Computed values

trigonal ordered CdTe<sub>0.2</sub>S<sub>0.8</sub> in P3m1, No. 156 (element: S) was studied in r2SCAN, initial state alone, where its mean initial-state S 2p3/2 core-level binding energy equals 161.43 eV and its largest initial-state S 2p3/2 core-level shift between any two sites equals 0.43 eV.
The (112) surface of BiIn3Te2 in I4/mmm was studied in RPBE (remark: perhaps lowered by a distortion), where its surface energy σ equals 0.16 J m-2.
Within r2SCAN+U, monoclinic MnMgAg<sub>2</sub>O<sub>4</sub> in P2/m, No. 10 is found to have a shear modulus of 48 GPa and a modulus of elasticity in tension of 129 GPa.
Within the study of adsorption in HSE06 (starting from r2SCAN+rVV10's structures), the (001) surface of La10Te19 in P42/n is found to have an adsorption energy E<sub>ads</sub> of O at the HSE06 level of 0.74 eV, an adsorption energy E<sub>ads</sub> of S at the HSE06 level of -0.04 eV and a ΔΔE_ads(O − S) from HSE06 hybrid DFT of 0.78 eV.
Within r²SCAN, rhombohedral Dy<sub>4</sub>Ba<sub>3</sub>O<sub>9</sub> in R32, No. 155 (remark: 4f moments left out) is found to have a net magnetic moment μ of 0.00 μB per atom.
Within r²SCAN, tetragonal Bi<sub>2</sub>LuO<sub>4</sub>Cl in P4/mmm, No. 123 is found to have a formation energy from the elements of -2.21 eV/atom.
Within PET-MAD, on structures that it relaxed and DFT didn't, a (210) slab of orthorhombic PdTiSi in Pnma, No. 62 (remark: on (210), C next to Pd, Si and Ti, O to Si and Ti) is found to have a dissociation barrier of adsorbed CO (MLIP, on MLIP-relaxed structures) of 1.43 eV, a MLIP transition-state energy for CO dissociation on MLIP-relaxed structures of -0.28 eV and a machine-learned force field (MLFF) energy of side-by-side CO dissociation products at MLFF-optimized geometries of -2.26 eV.
Ca7Zr8Sn(BO3)16 in R-3 was studied in PBE0, where its formation energy from the elements equals -3.00 eV/atom.
alpha-zinc pyrovanadate was studied in r²SCAN, where its formation energy from the elements equals -2.24 eV/atom.
Within r²SCAN, a (114) slab of tetragonal Ga<sub>2</sub>TlSm<sub>5</sub> in I4/mcm, No. 140 is found to have a surface energy σ of 1.03 J m-2.
Al3SiCN3 in P3m1 was studied in r²SCAN, where its atomic volume equals 10.4 A^3/atom.
Within HSEsol, tetragonal ordered Al<sub>2</sub>GeTe<sub>0.9375</sub>S<sub>0.0625</sub> in P-4, No. 81 is found to have a net magnetic moment μ of 0.00 μB per atom.
Within r²SCAN, orthorhombic Ba<sub>5</sub>B<sub>3</sub>O<sub>9</sub>F in Pnma, No. 62 is found to have a crystallographic density D<sub>x</sub> of 5.02 g cm⁻³, an energy above the lowest-energy combination of other phases of -16 meV per atom and an energy of cohesion of 6.21 eV/atom.
Within r²SCAN, orthorhombic Sm(CO<sub>3</sub>)(OH) in P2<sub>1</sub>2<sub>1</sub>2<sub>1</sub>, No. 19 is found to have a formation energy from the elements of -2.34 eV/atom.
defect chalcopyrite CdGa2Se4 in I-4 was studied in r2SCAN+rVV10, where its formation energy from the elements equals -0.73 eV/atom.
Ca3Pt2Al in Fd-3m was studied in r²SCAN, where its bulk modulus K equals 69 GPa.
As measured, Ni2MgSb (Fm-3m) has a volume of 13.84 Å³/atom (diffraction). hexagonal Ni<sub>2</sub>MgSb in P6<sub>3</sub>/mmc, No. 194 was studied in r²SCAN, where its atomic volume equals 15.3 A^3/atom.
Within HSE06, monoclinic magnesium hydrogen selenite (Mg(HSeO<sub>3</sub>)<sub>2</sub>) in P2<sub>1</sub>/c, No. 14 is found to have a theoretical min. direct gap of 6.07 eV.
tetragonal BiNi<sub>2</sub>Y<sub>5</sub> in I4/mcm, No. 140 was studied in r²SCAN, where its formation energy from the elements equals -0.48 eV/atom.
Cu4TeS3 in P3m1 was studied in r²SCAN, where its crystallographic density D<sub>x</sub> equals 5.35 g cm⁻³, its energy above the lowest-energy combination of other phases equals 34 meV per atom, its energy of cohesion equals 3.55 eV/atom and its DOS(E<sub>F</sub>) equals 0.30 per eV per atom.
A (114) slab of tetragonal WNb<sub>7</sub> in I4/mmm, No. 139 was studied in r²SCAN (remark: on (114), next to Nb), where its E<sub>a</sub>(H<sub>2</sub>O* dissociation, r2SCAN) equals 0.16 eV.
hexagonal In<sub>2</sub>Ca in P6<sub>3</sub>/mmc, No. 194 was studied in r²SCAN, where its bulk modulus K equals 45 GPa.
Within the study of a defect (r2SCAN, against HSE06's band edges), substitutional Be on the Si site in monoclinic KSi<sub>2</sub>P<sub>3</sub> in C2/c, No. 15 is found to have a defect formation energy at mid-gap under the most favorable growth conditions of 1.15 eV.
monoclinic Al<sub>9</sub>Co<sub>2</sub> in P2<sub>1</sub>/c, No. 14 was studied in r²SCAN, where its mean E<sub>vac</sub> for a set of vacancies equals 1.31 eV.
monoclinic Ni<sub>5</sub>Pr<sub>2</sub>B<sub>4</sub> in C2/m, No. 12 was studied in r²SCAN, where its crystallographic density D<sub>x</sub> equals 7.49 g cm⁻³, its energy above the lowest-energy combination of other phases equals 0 meV per atom and its DOS(E<sub>F</sub>) equals 0.47 per eV per atom.
monoclinic WBi<sub>3</sub>O<sub>7</sub> in C2, No. 5 was studied in r²SCAN, where its atomic volume equals 14.8 A^3/atom.
Within r²SCAN, Ti2GaSi3 in Amm2 is found to have a crystallographic density D<sub>x</sub> of 4.75 g cm⁻³, an energy above the lowest-energy combination of other phases of 10 meV per atom, an energy of cohesion of 4.90 eV/atom and a DOS(E<sub>F</sub>) of 0.32 per eV per atom.
Within r²SCAN, a (100) slab of orthorhombic Rh<sub>5</sub>V<sub>2</sub>Ge in Pbam, No. 55 is found to have a surface energy σ of 2.20 J m-2.
Within PBEsol, a (110) slab of tetragonal Sn<sub>2</sub>Cu<sub>4</sub>Sr in I4/mcm, No. 140 is found to have a surface energy σ of 1.01 J m-2.
A (001) slab of Td-tungsten ditelluride was studied in r2SCAN+D4, where its surface energy σ equals 0.15 J m-2.
Zn6GeSi2Se12 in I-42m was studied in r²SCAN, where its net magnetic moment μ equals 0.00 μB per atom.
Within r²SCAN, rhombohedral InMg<sub>16</sub>Ra<sub>2</sub> in R3m, No. 160 is found to have a formation energy from the elements of -0.07 eV/atom.